DFT (PBE) predicts that the (0001) Cu2HfP2 surface [P-3m1] (6.1 Å thin film) has a calculated bandgap of 0.00 eV. DFT (PBEsol) gives an atomically thin sheet of FePTe3 [C2/m] (layer count 1) a calculated bandgap of 0.00 eV. LDA (VWN) predicts that boron nitride [P-6m2] has a calculated bandgap of 4.16 eV. Experiment gives it an optical gap of 6.04 eV (deep-UV cryogenic micro-photoluminescence of the exciton). DFT (PBE) predicts that the (110) 3C-carborundum surface (H-terminated 13.9 Å slab) has a calculated bandgap of 1.70 eV. Experimentally, bulk SiC (3C, F-43m) has a band gap of 2.2 eV (bulk). HSE06@PBE gives ordered Ge0.25Si0.75 [R3m] a calculated bandgap of 1.10 eV. DFT (PBEsol) predicts that Al8Sb7As [Fmm2] has a calculated bandgap of 1.04 eV. DFT (PBEsol) predicts that CaCd2Sb2 [P-3m1] (remark: doubtful: the gap is so narrow that the bands may be crossed or inverted) has a calculated bandgap of 0.13 eV. HSE06@PBE predicts that an atomically thin sheet of gallium monosulfide [R-3m] (layer count 1) has a calculated bandgap of 3.35 eV. When GaS (3-layer polytype, R-3m) is measured, the band gap is 2.55 eV (film, room-temperature photoluminescence). TPSS predicts that orthorhombic magnesium silicon nitride has a calculated bandgap of 4.12 eV. In the lab, it shows a band gap of 5.6 eV (X-ray emission and absorption). DFT (PBEsol) gives the (100) γ-TiCu surface (4.7 Å thin film) a calculated bandgap of 0.00 eV. DFT-LDA predicts that InGa2As2Sb [P3m1] has a calculated bandgap of 0.00 eV. DFT (PBEsol) predicts that ordered Sn0.5Ge0.5Sb [I-42d] has a calculated bandgap of 0.00 eV. hybrid DFT (HSE06) gives MgPbSSe [R3m] a calculated bandgap of 1.36 eV. hybrid DFT (HSE06) gives cubic titanium disulphide a calculated bandgap of 0.23 eV. As measured, TiS2 (1T, P-3m1) has a band gap of 0.17 eV. DFT (PBE) gives YB2C2 [P4/mbm] a calculated bandgap of 0.00 eV. Experimentally, YB2C2 (P4/mbm) has a band gap of 0 eV (a metal, no gap). HSEsol gives the (110) cubic cadmium monosulfide surface [F-43m] (12.4 Å thin film) a calculated bandgap of 2.36 eV. When bulk CdS (sphalerite, F-43m) is measured, the band gap is 2.4 eV. DFT (PBE) gives a (10-10)-oriented slab of Re3Co (approximately 9 Å thick, with W on the outermost Re sites) a calculated bandgap of 0.00 eV. DFT (PBEsol) predicts that an atomically thin sheet of ordered Zr0.5Ti0.5S1.25Se0.75 has a calculated bandgap of 0.00 eV. DFT (PBEsol) predicts that barite-type KO4Cl has a calculated bandgap of 5.75 eV. When it is measured, the band gap is 6.0 eV (approximate value). DFT (PBEsol) gives the (010) Bi3SbSe3Te3 surface [Cm] (4.2 Å thin film) a calculated bandgap of 1.32 eV. DFT (r2SCAN) predicts that the (100) lithium calcium orthosilicate surface [I-42m] (10.1 Å thin film) (remark: doubtful: the cell may not be fully relaxed) has a calculated bandgap of 4.42 eV. hybrid DFT (HSE06) gives ordered In0.6Ga0.2Al0.2Sb [R3m] a calculated bandgap of 0.28 eV. PBE+D3(BJ) predicts that the (110) zinc-blende gallium mononitride surface [F-43m] (6.4 Å thin film) has a calculated bandgap of 1.50 eV. Measurements on bulk GaN (cubic, F-43m) find a band gap of 3.23 eV (300 K). DFT (PBEsol) predicts that the (110) surface of zinc-blende GaSb [F-43m] (10.8 Å film) has a calculated bandgap of 0.43 eV. In the lab, bulk GaSb (F-43m) shows a band gap of 0.67 eV (298 K). DFT-LDA predicts that La3AgSiS7 [P6_3] has a calculated bandgap of 1.81 eV. HSE06@PBE gives an atomically thin sheet of Mo3Se2S4 [P1] (layer count 1) a calculated bandgap of 2.21 eV. DFT (r2SCAN) predicts that a sheet of InGaSeTe [R3m] (3 layers) has a calculated bandgap of 1.00 eV. HSEsol gives the (100) surface of MgCdZn3Se5 [Imm2] (4.1 Å film) a calculated bandgap of 3.13 eV. DFT (PBE) gives β-elemental thallium a calculated bandgap of 0.00 eV. Measurements on Tl (P63/mmc) find a band gap of 0 eV (a metal, no gap). HSE06@PBE gives akimotoite (MgSiO3) [R-3] a calculated bandgap of 8.39 eV. In experiments on MgSiO3 (enstatite, Pbca), the band gap is 8.8 eV (300 K, normal-incidence specular reflectance). DFT-LDA gives the (100) WPtNi surface [Imm2] (6.8 Å thin film) a calculated bandgap of 0.00 eV. LDA (VWN) predicts that TiCo6Si2Ge4 [P-6m2] has a calculated bandgap of 0.00 eV.